DFT-HSE06 predicts that tungsten dichloride dioxide (Pmc2$_{1}$, no. 26) (under biaxial strain of -1% in the (100) plane) has a theoretical minimum vertical band gap of 3.051 eV. Experimentally, unstrained WO2Cl2 (Cc) has a band gap of 2.8 eV (UV-vis diffuse reflectance).

DFT-r2SCAN predicts that ordered Mg$_{0.5}$Cd$_{0.25}$Zn$_{0.25}$Te (P$\bar{4}$m2, no. 115) (6 GPa) (remark: without LO-TO splitting) has a highest phonon wavenumber at q = 0 (without LO–TO splitting) of 329 1/cm.

WC gives CdHfN2 (R-3m) (+1.6% biaxial strain in the (0001) plane) a cell volume per atom of 12.8 A^3/atom.

r2SCAN+rVV10 predicts that ordered TiS$_{1.5}$Se$_{0.5}$ (Pm, no. 6) has a density of 3.745 g cm⁻³, a ⟨d$_{NN}$⟩ of 2.435 Å, a length of lattice vector a of 5.860 Å, a b lattice parameter of 3.439 Å, a c-axis lattice parameter of 5.961 Å and a cell angle beta (conventional cell) of 90.11 deg.

HSE06+D3(BJ) gives Hf$_{3}$Te$_{2}$ (I4/mmm, no. 139) (under biaxial strain of -0.75% in the (001) plane) a theoretical band gap of 0.00 eV.

MACE-MPA-0 (machine-learned potential) predicts that Au$_{3}$Ti (Pm$\bar{3}$m, no. 221) has an arithmetic mean of the Voigt and Reuss shear moduli of 22.15 GPa, a modulus of elasticity (Hill average) of 62.95 GPa, an elastic tensor component C$_{11}$ of 149.8 GPa, an elastic tensor component C$_{12}$ of 124.3 GPa, an elastic tensor component C$_{44}$ of 32.03 GPa and a Hill-averaged Poisson ratio of 0.421.

PET-MAD-S 1.6 (machine-learned potential) predicts that CdZn4Te4S (I-4) has a lowest zone-center optical phonon frequency (negative if imaginary) of 58.05 1/cm.

PET-MAD-S 1.6 (machine-learned potential) predicts that Mg2HgZnSe4 (R3m) has a cell volume per atom of 26.3 A^3/atom.